CaMg₃SiN₄ (space group I4₁/a) by r²SCANh -> volume 12.0 Å^3/atom [lab value: volume = 12.18 Å³/atom (293 K, diffraction)]